Simulation summary

- CuVF8 in P-1: r2SCAN+U volume per atom 12.6 Å3/atom
- BaMg2Bi2 in P-3m1: DFT (PBE) volume per atom 34.9 Å3/atom; vs experiment: volume = 33.63 Å³/atom (diffraction)
- LuPt in Pnma: r2SCAN meta-GGA volume per atom 20.7 Å3/atom
- Ti4CoNi in P4/mmm: r2SCAN meta-GGA volume per atom 14.4 Å3/atom